Heusler MnFe2Al (space group Fm-3m) (+1.6% uniaxial strain along [110]) was studied in PBEsol (remark: not the ground state), where its net spin moment equals 0.51 μB/atom. When unstrained MnFe2Al (L2_1, Fm-3m) is measured, the saturation moment per atom is 0.395 μB.

Within CHGNet 0.3.0+D3(BJ) (machine-learned potential), Ge3SiO8 (space group P2/m) is found to have an average volume per atom of 9.1 Å3/atom.

EuZrO2S (space group P4/mmm, tetragonal) was studied in PBEsol, where its ΔEf equals -2.72 eV per atom.

Within AM05, Ba2CaTi3O9 (space group Cmmm, orthorhombic) (shear strain of +2.4% between the [001] and [100] directions) (remark: doubtful: the result may have an error that comes from the set-up or the analysis) is found to have an electron band mass of 0.54 m0.

Sn2Pb3Si3 (space group R3m) (-1% biaxial strain in the (0001) plane) was studied in PBE, where its a-axis lattice constant equals 4.439 angstrom, its cell parameter along the c axis equals 44.92 angstrom, its calculated density equals 6.132 g/cm³, its average nearest-neighbor distance ⟨dNN⟩ equals 2.713 angstrom, its shortest Pb–neighbor distance in the first coordination shell equals 2.709 angstrom and its maximum first-shell Pb–neighbour separation r_max equals 2.964 angstrom.

AlN (space group P-6m2, hexagonal) was studied in PBEsol, where its energy difference ΔE with respect to the zincblende phase equals 722.2 meV/atom.

BaPbZr2O6 (space group I4mm, tetragonal) was studied in HSE06, where its computed direct gap Eg,dir equals 4.961 eV.

Within HSE06, VS2 (space group Pa-3) is found to have a largest local magnetic moment (spin contribution) of 2.307 μ_B.

ordered CuIn0.5Al0.5O2 (space group P-3m1, trigonal) was studied in rSCAN, where its computed E_gap equals 0.87 eV.

ordered RuGe0.25Si0.75 (space group P21, monoclinic) was studied in PBE, where its calculated density equals 8.551 g/cm³, its average nearest-neighbor distance ⟨dNN⟩ equals 2.410 angstrom, its a-axis lattice constant equals 6.725 angstrom, its b equals 4.776 angstrom, its cell parameter along the c axis equals 6.786 angstrom and its angle β between the conventional lattice vectors a and c equals 90.02 °.

Within r2SCAN, MnFe3 (space group Pmm2, orthorhombic) (-1.6% biaxial strain parallel to (010)) is found to have a density of states within about 0.2 eV of the Fermi energy of 1.075 states/eV per atom, a mean Fermi velocity ⟨vF⟩ of 3.192 10⁵ m/s, a ΔE vs. the undeformed cell of 12.03 meV/atom and a half-trace of the in-plane stress tensor (compression negative) of -12.22 GPa.

Within LDA, wurtzite SiC (input structure: wurtzite (B4)) (remark: doubtful: it includes the strain energy of another functional's geometry) is found to have a relative energy E_rel (reference: P3m1 structure) of -772.9 meV/atom.

Within LAK, TiMo4Cr3N8 (space group P3m1, trigonal) (under 8 GPa pressure) is found to have a density of states within about 0.4 eV of the Fermi energy of 0.512 states/eV per atom.

Within LDA, ordered In0.25Ga0.75Se (space group P3m1, trigonal) is found to have a C13 of 18.09 GPa, a C33 of 44.85 GPa, a C44 of 14.67 GPa and an isotropic Poisson ratio (VRH) of 0.259.

Within PBEsol, Y4AlN5 (space group I4/mmm, tetragonal) (remark: without LO-TO splitting) is found to have a highest optical phonon frequency at Γ of 782 cm⁻¹.

ordered Hf0.5Zr0.5O2 (space group Cmmm, orthorhombic) was studied in PBE, where its calculated density equals 7.166 g/cm³, its average nearest-neighbor distance ⟨dNN⟩ equals 2.100 angstrom, its a-axis lattice constant equals 6.896 angstrom, its b equals 6.911 angstrom, its cell parameter along the c axis equals 3.245 angstrom and its average nearest-neighbor distance at the 6-coordinate Zr site equals 2.115 angstrom.

Within SevenNet-l3i5 (machine-learned potential), Ti (space group P6/mmm) is found to have a bulk modulus K of 93 GPa. In the lab, Ti (P6/mmm) shows a bulk modulus of 111 GPa (polycrystal, resonant ultrasound).

Within PBEsol, HfZrCN (space group R3m, rhombohedral) is found to have an a-axis lattice constant of 3.240 angstrom, a cell parameter along the c axis of 15.89 angstrom, a calculated density of 10.19 g/cm³ and an average nearest-neighbor distance ⟨dNN⟩ of 2.281 angstrom.

Sr2MgMoO6 (space group Fm-3m, cubic) (under 7.5 GPa pressure) was studied in PBE0@PBE, where its computed E_gap equals 4.58 eV. When Sr2MgMoO6 (I4/m) at ambient pressure is measured, the band gap is 2.7 eV (powder, diffuse reflectance).

Within PBEsol, PbSiC2 (space group P3m1, trigonal) is found to have an average volume per atom of 13.9 Å3/atom.

Within PBE, ZnGeO3 (space group C2/c, monoclinic) is found to have an average volume per atom of 12.5 Å3/atom.

ordered Hf0.5Zr0.5N (space group Pmmn, orthorhombic) (+2% biaxial strain parallel to (001)) was studied in r2SCAN (remark: doubtful), where its density of states within about 0.2 eV of the Fermi energy equals 0.276 states/eV per atom and its ΔE vs. the undeformed cell equals 16.39 meV/atom.

Within PBEsol, ScCa2TaO6 (space group Pmm2) is found to have a ΔEf of -3.17 eV per atom.

Mn3Fe3Ga2 (space group Amm2, orthorhombic) (+1.5% biaxial strain parallel to (010)) was studied in PBEsol, where its density of states within about 0.2 eV of the Fermi energy equals 0.985 states/eV per atom, its degree of spin polarisation around EF equals 30.80 %, its largest local magnetic moment (spin contribution) equals 1.867 μ_B, its ΔE vs. the undeformed cell equals 5.272 meV/atom and its half-trace of the in-plane stress tensor (compression negative) equals 5.067 GPa.

Within GFN1-xTB (tight binding), InGa4AlN6 (space group Cm, monoclinic) is found to have a θD^el of 413.8 K.

Within SevenNet-0 (machine-learned potential), WC-type WN is found to have a lowest ω_opt(Γ) (< 0 if imaginary) of 303.3 cm⁻¹.

Ta2NbCN2 (space group Pm, monoclinic) was studied in r2SCAN, where its calculated density equals 11.73 g/cm³, its average nearest-neighbor distance ⟨dNN⟩ equals 2.089 angstrom, its a-axis lattice constant equals 5.202 angstrom, its b equals 2.927 angstrom, its cell parameter along the c axis equals 5.279 angstrom and its angle β between the conventional lattice vectors a and c equals 119.4 °.

Within r²SCAN+SOC, TaRu2Ag (space group Fm-3m, cubic) (under 20 GPa pressure) is found to have a density of states within about 0.2 eV of the Fermi energy of 1.181 states/eV per atom and a mean Fermi velocity ⟨vF⟩ of 3.304 10⁵ m/s.

Within PBE, AsAlO3 (space group R3m, rhombohedral) (under 3 GPa pressure) is found to have an a-axis lattice constant of 5.325 angstrom, a cell parameter along the c axis of 6.930 angstrom, a calculated density of 4.388 g/cm³, an average nearest-neighbor distance ⟨dNN⟩ of 1.851 angstrom, a shortest O–neighbor distance in the first coordination shell of 1.848 angstrom and a maximum first-shell O–neighbour separation r_max of 2.044 angstrom.

B5P3As2 (space group R3m, rhombohedral) (ε_[0001] = +1.5%, uniaxial) was studied in PBEsol, where its ΔE vs. the undeformed cell equals 3.142 meV/atom and its uniaxial tensile stress (negative in compression) equals 5.472 GPa.

In3Cu3Sb2 (space group Pmm2, orthorhombic) was studied in LAK (remark: doubtful: it includes the strain energy of another functional's geometry), where its ΔEf equals 0.22 eV per atom.

Within PBEsol, ordered Si0.5Ge2.5Sb4 (space group Pm, monoclinic) is found to have an average volume per atom of 32.4 Å3/atom.